Computed values

- BaSrSn2Se6 (Imm2): r2SCAN meta-GGA mean atomic volume 29.1 Å³ per atom
- InAlO3 (indium aluminum oxide) (R3): DFT (PBEsol) cell parameter a 5.098 Å, lattice constant c 14.99 Å, mass per unit volume 5.605 g/cm3, avg. NN distance rNN 1.953 Å
- ordered Si0.625Ge0.375 (P-43m): DFT (PBE) mean atomic volume 21.5 Å³ per atom
- ZrTaMo2Si4 (zirconium tantalum molybdenum silicide) (Pmm2): DFT (PBE) ΔEf -0.21 eV atom⁻¹
- δ-tungsten mononitride (P-6m2): r2SCAN meta-GGA mean atomic volume 10.2 Å³ per atom [experiment: volume 10.23 Å³/atom (diffraction)]
- ordered CdS0.75Te0.25 (P3m1), biaxial ε∥ = -2.4%, (0001) plane: PET-MAD-S 1.6 (machine-learned potential) (remark: without LO-TO splitting) highest phonon wavenumber at q = 0 (without LO–TO splitting) 301 1/cm
- AgAlHf2O6 (silver aluminum hafnium oxide) (P4/mmm): PBE+U (remark: doubtful) D(E) averaged from about 0.2 eV below to about 0.2 eV above EF 0.168 states/eV per atom
- NbSi4C5 (P3m1): optB88-vdW (remark: doubtful: it includes the strain energy of another functional's geometry) ΔEf -0.12 eV atom⁻¹
- iron(III) arsenate (Cmcm): r2SCAN meta-GGA (remark: doubtful: it includes the strain energy of another functional's geometry) ΔEf -1.45 eV atom⁻¹ [experiment: FeAsO4 (P21/c): formation enthalpy -899 kJ/mol (298.15 K, calorimetry)]
- BaPbHf2O6 (barium lead hafnium oxide) (P4/mmm): vdW-DF-cx (remark: doubtful: it includes the strain energy of another functional's geometry) ΔEf -3.22 eV atom⁻¹
- BaAg2TiSe4 (barium silver titanium selenide) (I222): PET-MAD-S 1.6 (machine-learned potential) lowest ω_opt(Γ) (< 0 if imaginary) 31.28 1/cm
- CaCd2P2 (calcium cadmium phosphide) (P-3m1), [11-20] axis strained by +1.6%, remaining dimensions unchanged: WC calculated bandgap energy 0.76 eV [experiment: unstrained CaCd2P2 (P-3m1): band gap 1.58 eV (powder, photoluminescence)]
- K2AgFeF6 (Fm-3m): DFT-LDA magnetization M 0.49 μ_B/atom
- cubic Laves phase SrPd2 (Fd-3m): r2SCAN meta-GGA lowest ω_opt(Γ) (< 0 if imaginary) 82.47 1/cm
- Al4PAs2Sb (Cm): PBE+D3(BJ) (remark: doubtful) electron band mass 0.33 m_0
- hcp platinum: GFN1-xTB (tight binding) (remark: doubtful: it relaxed to a cell whose proportions differ from the given one's by over 8%) compression modulus 152 GPa [experiment: Pt (fcc, Fm-3m): bulk modulus 276 GPa (298 K, annealed)]